Simulation summary

| compound | symmetry | case | experimental value | method | remark | average volume per atom [Å3/atom] |
|---|---|---|---|---|---|---|
| wurtzite boron phosphide | - | - | BP (F-43m): volume = 11.77 Å³/atom (diffraction) | DFT-PBEsol | - | 11.5 |
| CaO₆Pb₂Pt | Cmmm, No. 65 | +1.5% uniaxial strain along [100] | - | DFT (LDA) | - | 14.1 |
| STe₂Zr | P2₁/m, No. 11 | - | - | r2SCAN+D3(BJ)-ATM | - | 26.9 |
| Al₃O₆Y | R3, No. 146 | - | - | WC | - | 9.7 |
| IrNi | Pm-3m | - | - | vdW-DF2 | - | 13.8 |
| A15 V3Sn | Pm-3n | - | volume = 15.23 Å³/atom (diffraction) | DFT-r2SCAN | - | 15.0 |
| Se₃Sn | P4/mmm, No. 123 | - | - | DFT-HSE06 | - | 24.1 |
| AgNa₂O₄P | I4̄2m, No. 121 | - | - | MACE-MPA-0 (machine-learned potential) | - | 14.2 |
| CHf₂N₃Zr₂ | P3̄m1, No. 164 | - | - | DFT-r2SCAN | - | 12.1 |
| hcp rhodium metal | P6₃/mmc, No. 194 | at 8 GPa | Rh (Fm-3m) at ambient pressure: volume = 13.75 Å³/atom (diffraction) | MEAM (force field) | - | 13.4 |
| Al₃PdTaTi | Amm2, No. 38 | - | - | MACE-MPA-0 (machine-learned potential) | - | 15.7 |
| CdMg₂O₃ | P6̄m2, No. 187 | - | - | DFT-r2SCAN | - | 12.8 |
| ScSi₄TiZr₄ | P4/m, No. 83 | - | - | DFT-PBEsol | - | 17.8 |
| AlB₂GaSb₄ | Pmm2, No. 25 | +1% biaxial strain in the (001) plane | - | PET-OMat-S (machine-learned potential) | - | 24.2 |
| Sn₃Zn₇ | C2/m, No. 12 | - | - | DFT-PBEsol | - | 18.6 |
| Ag₂BaMoS₄ | I222, No. 23 | - | - | DFT-r2SCAN | not the ground state | 24.4 |